DFT results

With DFT-PBEsol, we obtain for Ca2Cu4S3Se (Cm, #8) (remark: without LO-TO splitting) a highest Γ-point phonon frequency of 304 cm⁻¹.
Calculations on Nb2AlC (R-3m) with DFT-r2SCAN (remark: without LO-TO splitting) yield a highest Γ-point phonon frequency of 645 cm⁻¹.
With rVV10, we obtain for Bi2S2Te (C2/m, #12) (-1.5% uniaxial strain along [100]) (remark: doubtful: it relaxed to a cell whose proportions differ from the given one's by over 8%; without LO-TO splitting) a highest Γ-point phonon frequency of 228 cm⁻¹.
Calculations on S2Se2TeTi (P-1, #2) (+3.6% biaxial strain in the (100) plane, other dimensions held) with rVV10 (remark: without LO-TO splitting) yield a highest Γ-point phonon frequency of 276 cm⁻¹.
With SevenNet-0 (machine-learned potential), we obtain for Sc6TaVO2 (Fm-3m) (remark: without LO-TO splitting) a highest Γ-point phonon frequency of 441 cm⁻¹.
Calculations on YTl2InCl6 (R3) with PET-OMat-S (machine-learned potential) (remark: without LO-TO splitting) yield a highest Γ-point phonon frequency of 248 cm⁻¹.
Calculations on AlZn3 (R-3m, #166) with DFT-PBEsol (remark: without LO-TO splitting) yield a highest Γ-point phonon frequency of 274 cm⁻¹.
With PET-OMat-S (machine-learned potential), we obtain for Ga4InP5 (R3m, #160) (remark: without LO-TO splitting) a highest Γ-point phonon frequency of 372 cm⁻¹.
Calculations on Nb2PtS8Ti (P3m1, #156) (-1.2% biaxial strain in the (0001) plane) with rVV10 (remark: without LO-TO splitting) yield a highest Γ-point phonon frequency of 382 cm⁻¹.
With DFT (LDA), we obtain for BTe (P-3m1) (remark: without LO-TO splitting) a highest Γ-point phonon frequency of 1012 cm⁻¹.
Calculations on Al2CaLa (Fm-3m, #225) with DFT-PBEsol (remark: without LO-TO splitting) yield a highest Γ-point phonon frequency of 226 cm⁻¹.
Calculations on Cu2Te3Zr (C2/m, #12) (at 4 GPa) with MACE-MPA-0 (machine-learned potential) (remark: without LO-TO splitting) yield a highest Γ-point phonon frequency of 205 cm⁻¹.
Calculations on η-Hf3N2 (at 4.5 GPa) with DFT-r2SCAN (remark: without LO-TO splitting) yield a highest Γ-point phonon frequency of 535 cm⁻¹.
Calculations on Cd2MgS5Zn2 (Imm2, #44) (-1% biaxial strain in the (001) plane) with DFT-PBEsol (remark: without LO-TO splitting) yield a highest Γ-point phonon frequency of 391 cm⁻¹.
Calculations on D0a NbNi3 (+0.8% biaxial strain in the (010) plane) with PET-OMat-S (machine-learned potential) (remark: without LO-TO splitting) yield a highest Γ-point phonon frequency of 253 cm⁻¹.
Calculations on Mg2Se4TeZn3 (R3m, #160) with DFT-HSE06 (remark: without LO-TO splitting) yield a highest Γ-point phonon frequency of 336 cm⁻¹.
With DFT-r2SCAN, we obtain for double perovskite La2NaO6Ta (+2% uniaxial strain along [100]) (remark: without LO-TO splitting) a highest Γ-point phonon frequency of 735 cm⁻¹.
Calculations on RuV5 (Cmmm, #65) (+1.5% biaxial strain in the (100) plane) with DFT-HSE06 (remark: without LO-TO splitting) yield a highest Γ-point phonon frequency of 307 cm⁻¹.
As measured, unstrained CaMoO4 (I41/a) has a highest zone-centre phonon of 877 cm⁻¹ (Raman spectroscopy). With DFT-PBEsol, we obtain for scheelite-type CaMoO4 (I4_1/a, #88) (+3% biaxial strain in the (110) plane) (remark: without LO-TO splitting) a highest Γ-point phonon frequency of 876 cm⁻¹.
With EAM (force field), we obtain for Au2Cu4Pt (I4/mmm, #139) (remark: doubtful: it relaxed to a cell whose proportions differ from the given one's by over 8%; without LO-TO splitting) a highest Γ-point phonon frequency of 238 cm⁻¹.
With DFT-r2SCAN, we obtain for In2Sb2Yb (P-3m1, #164) (on the lattice of YbCd2Sb2) (remark: without LO-TO splitting) a highest Γ-point phonon frequency of 142 cm⁻¹.
With PET-MAD-S 1.6 (machine-learned potential), we obtain for Be3S3TeZn (R3m, #160) (remark: without LO-TO splitting) a highest Γ-point phonon frequency of 596 cm⁻¹.
Calculations on Ca2SrCl6 (P-62m) (on the lattice of Ca2SrBr6) with DFT-PBEsol (remark: without LO-TO splitting) yield a highest Γ-point phonon frequency of 187 cm⁻¹.
Calculations on Hf2N4WZr (Pmm2, #25) with DFT-PBEsol (remark: without LO-TO splitting) yield a highest Γ-point phonon frequency of 667 cm⁻¹.
Calculations on BaPtGa (P4/nmm) with MACE-MPA-0 (machine-learned potential) (remark: without LO-TO splitting) yield a highest Γ-point phonon frequency of 173 cm⁻¹.
Calculations on Br3CsPb (Cmcm, #63) (+3.6% biaxial strain in the (010) plane) with DFT-PBEsol (remark: without LO-TO splitting) yield a highest Γ-point phonon frequency of 132 cm⁻¹.
Calculations on Au5InP (P4/mmm, #123) with PET-OMat-S (machine-learned potential) (remark: without LO-TO splitting) yield a highest Γ-point phonon frequency of 177 cm⁻¹.
With DFT-r2SCAN, we obtain for CoNbSi2Ti (I-4m2, #119) (at 5 GPa) (remark: without LO-TO splitting) a highest Γ-point phonon frequency of 575 cm⁻¹.
With DFT-r2SCAN, we obtain for MgZn3TeSe3 (Pm) (on the lattice of CdZn3TeSe3) (remark: without LO-TO splitting) a highest Γ-point phonon frequency of 295 cm⁻¹.
Calculations on Ag3Sc2 (I4/mmm, #139) (at 10 GPa) with DFT-PBEsol (remark: without LO-TO splitting) yield a highest Γ-point phonon frequency of 266 cm⁻¹.
With MACE-MPA-0 (machine-learned potential), we obtain for BiIn2N (P4/nmm, #129) (remark: without LO-TO splitting) a highest Γ-point phonon frequency of 348 cm⁻¹.
With DFT (LDA), we obtain for SeSn (Fmm2, #42) (at 1 GPa) (remark: without LO-TO splitting) a highest Γ-point phonon frequency of 158 cm⁻¹.